Simulation summary

[r²SCAN+rVV10] CuCdF4 (space group I4/mcm): cell volume per atom = 12.0 Å3/atom [experimental value: volume 12.21 Å³/atom (293 K, diffraction)]
[DFT-PBEsol] monoclinic Sn7MoO16 (space group C2): magnetization M = 0.00 μB per atom
[r²SCAN+rVV10] ZnGeAsP (space group Cc): G-modulus = 50 GPa, Young's modulus = 123 GPa
[r²SCAN+rVV10] KTlCO3 (space group C2/m): magnetization M = 0.00 μB per atom